Simulation summary

Formula & Space group & Case & Functional & Remark & Result & expt. \\
\hline
alpha-Li$_3$N & - & +1.2% biaxial strain in the (0001) plane & PBE0 & - & calculated smallest direct gap 2.858 eV & - \\
hexagonal V$_2$GaB & P6$_3$/mmc & - & DFT-PBEsol & without LO-TO splitting & highest zone-center phonon frequency 712 cm-1 & - \\
NaNbS2 & P-6m2 & -2% biaxial strain in the (0001) plane & DFT-HSE06 & - & calculated band gap 1.06 eV & - \\
hexagonal La$_3$CuGeS$_7$ & P6$_3$ & - & DFT-PBEsol & - & volume 22.0 Å³/atom & volume 22.41 Å³/atom (296 K, diffraction) \\